Computed values

r2SCAN meta-GGA gives Li5Ni2Co3O10 (P-1) a volume per atom of 8.1 Å3/atom.

r²SCAN+rVV10 predicts that Mg2SnSe2I2 (R-3m) has a volume per atom of 28.2 Å3/atom.

r2SCAN meta-GGA predicts that LiPd$_{2}$O$_{4}$ (I4$_{1}$/amd) has a volume per atom of 11.4 Å3/atom.

r²SCAN+U gives LaBiMg$_{17}$O$_{20}$ (P2$_{1}$/m) a volume per atom of 10.3 Å3/atom.

r2SCAN meta-GGA gives CaTi$_{2}$Nb$_{4}$N$_{10}$ (Cm) a volume per atom of 12.2 Å3/atom.

r2SCAN meta-GGA gives Ti$_{2}$CBi (R$\bar{3}$m) a volume per atom of 16.1 Å3/atom.

DFT (PBEsol) predicts that CsLiB$_{2}$C$_{14}$ (Amm2) has a volume per atom of 12.0 Å3/atom.

r2SCAN meta-GGA gives YNiH$_{3}$ (Cmcm) a volume per atom of 9.3 Å3/atom.

r²SCAN+rVV10 gives NbAg$_{3}$Po$_{4}$ (P$\bar{4}$3m) a volume per atom of 33.5 Å3/atom.

r2SCAN meta-GGA predicts that Cd$_{15}$ZnSe$_{16}$S$_{16}$ (P1) has a volume per atom of 22.8 Å3/atom.

r2SCAN meta-GGA predicts that BaZn$_{3}$Al$_{2}$ (C2) has a volume per atom of 20.5 Å3/atom.

r2SCAN meta-GGA predicts that LaO (P4/nmm) has a volume per atom of 17.7 Å3/atom.

r²SCAN+rVV10 predicts that Cu$_{3}$Be$_{2}$B$_{3}$Te$_{8}$ (P$\bar{4}$) has a volume per atom of 21.7 Å3/atom.

Experimentally, ZrFe2 (Fd-3m) has a volume of 14.83 Å³/atom (diffraction). r2SCAN meta-GGA predicts that MgCu2-type ZrFe$_{2}$ has a volume per atom of 14.9 Å3/atom.

r2SCAN meta-GGA predicts that Tl$_{3}$PbRu$_{4}$O$_{14}$ (R$\bar{3}$m) has a volume per atom of 12.3 Å3/atom.

HSE06 hybrid DFT gives CaHf(PO$_{4}$)$_{2}$ (C2/m) a volume per atom of 13.3 Å3/atom.

r2SCAN meta-GGA gives ScTi$_{2}$N$_{3}$ (C2/m) a volume per atom of 10.0 Å3/atom.

r2SCAN meta-GGA gives K$_{6}$LiAl$_{3}$Ge$_{2}$O$_{12}$ (P1) a volume per atom of 14.6 Å3/atom.

r2SCAN meta-GGA predicts that Sc$_{8}$Zr$_{4}$Ti$_{8}$N$_{19}$ (R$\bar{3}$m) has a volume per atom of 11.0 Å3/atom.

Experiment gives Na3NbO4 (C2/m) a volume of 12.25 Å³/atom (300 K, diffraction). r2SCAN meta-GGA gives Na$_{3}$NbO$_{4}$ (P1) (ISPIN = 1) a volume per atom of 12.3 Å3/atom.

r2SCAN meta-GGA predicts that MoSb$_{2}$Te (P$\bar{1}$) has a volume per atom of 27.1 Å3/atom.

r2SCAN meta-GGA gives Li$_{7}$CaCo$_{10}$Al$_{12}$ (Amm2) a volume per atom of 14.6 Å3/atom.

r2SCAN meta-GGA predicts that Al3O4(OH) (C2) (no spin) has a volume per atom of 8.0 Å3/atom.

r2SCAN meta-GGA gives CaTb$_{3}$Y$_{12}$N$_{16}$ (R3m) a volume per atom of 14.8 Å3/atom.